Crystal & Space group & System & Functional & Remark & Result & observed \\
\hline
lithium vanadium disulfide (LiVS₂) & P6₃/mmc, hexagonal & - & HSE06 & - & calculated band gap 1.64 eV & - \\
MgSiAs2 & C222 & - & r2SCAN & - & formation energy -0.39 eV/atom & - \\
CaHfAs₂ & R-3m, rhombohedral & - & r2SCAN & - & density 6.75 g/cm³; energy above competing phases -135 meV/atom; cohesive energy 4.92 eV/atom; states at Fermi level 0.11 per eV per atom & - \\
Rh₂Sn₃S₃ & R-3, rhombohedral & - & r²SCAN+rVV10 & - & magnetic moment 0.00 μB/atom & - \\
AlSbSe & Pm, monoclinic & - & r²SCAN+rVV10 & - & shear modulus 14 GPa; Young's modulus 35 GPa & - \\
LiGe2Br5 & Cm & - & r²SCAN+rVV10 & - & density 3.95 g/cm³; energy above competing phases 38 meV/atom; cohesive energy 2.95 eV/atom & - \\
dicobalt phosphide (Co₂P) & P-6, hexagonal & (11-2) slab & r2SCAN & - & surface energy 1.71 J/m2 & - \\
Zn₁₂GaAl₃Sb₈Te₁₀ & P2₁2₁2, orthorhombic & - & r²SCAN+rVV10 & - & magnetic moment 0.00 μB/atom & - \\
perovskite manganese metatitanate(120) surface & - & - & r²SCAN+U & - & ionization potential 6.16 eV & - \\
TaOI2Br & C2/m & - & HSE06+D3 & - & volume 28.1 Å³/atom & - \\
mitrofanovite Pt3Te4 & R-3m & - & optB86b-vdW & - & formation energy -0.35 eV/atom & - \\
AgIn4Se5 & I4/m & - & r2SCAN & - & density 6.68 g/cm³; cohesive energy 3.05 eV/atom; states at Fermi level 0.265 per eV per atom & - \\
Pm₃S₄ & I-42d, tetragonal & - & r²SCAN+rVV10 & - & formation energy -2.39 eV/atom & - \\
molybdic anhydride (MoO₃) & P2₁/c, monoclinic & - & HSE06 & - & calculated band gap 3.31 eV & MoO3 (orthorhombic alpha-MoO3, Pnma): band gap = 3.2 eV \\
NaInSn₃Ge₂ & P2₁2₁2, orthorhombic & temperature: 300, bands: hse06, carriers: electrons, doping: 19 & strained cells' stresses (r²SCAN) & - & longitudinal modulus, as AMSET was given it 75 GPa & - \\
OsGa₂ & I4/mmm, tetragonal & - & r2SCAN & - & shear modulus 137 GPa; Young's modulus 337 GPa & - \\
Ti2Be2C3 & P-3m1 & - & r2SCAN & - & calculated band gap 0.00 eV & - \\
In₂Ga₃O₇ & R-3m, rhombohedral & - & r2SCAN & - & magnetic moment 0.00 μB/atom & - \\
Zr4TiSi3 & I4/mcm & - & r2SCAN & the magnetic order is undecided & largest atomic moment 0.90 μB; magnetisation 0.20 T; size of the spin polarisation at Fermi level 39 %; lead of parallel spins over the best other order 1.7 meV per magnetic atom & - \\
V₃O₃Cl₂F & I4/m, tetragonal & - & r²SCAN+U & - & bulk modulus 35 GPa & - \\
GeVO₃ & R-3, rhombohedral & temperature: 300 & r²SCAN+U & without scattering by spins & lattice thermal conductivity in its best direction at 300 K by the Boltzmann equation in r2SCAN+U 23.96 W/(m K); mean lattice thermal conductivity with one isotope of each element at 300 K by the Boltzmann equation in r2SCAN+U 23.79 W/(m K); lattice thermal conductivity along a at 300 K by the Boltzmann equation in r2SCAN+U 23.96 W/(m K); lattice thermal conductivity along b at 300 K by the Boltzmann equation in r2SCAN+U 23.96 W/(m K); lattice thermal conductivity along c at 300 K by the Boltzmann equation in r2SCAN+U 22.31 W/(m K) & - \\
Cu₇Zn₂Al & Cmmm, orthorhombic & spin-orbit: if heavy & phonons alone in r²SCAN, at 300 K & - & phonon-limited resistivity at 300 K 4.05 μΩ cm; mean free path of electrons at 300 K in r2SCAN, with any correction for spin-orbit coupling 19.6 nm & - \\
caesium auride (CsAu) & Fm-3m, cubic & - & HSE06 & - & calculated least direct gap 2.36 eV & - \\
V₇SbO₂₀ & P1, triclinic & - & HSE06 & - & calculated band gap 2.75 eV & - \\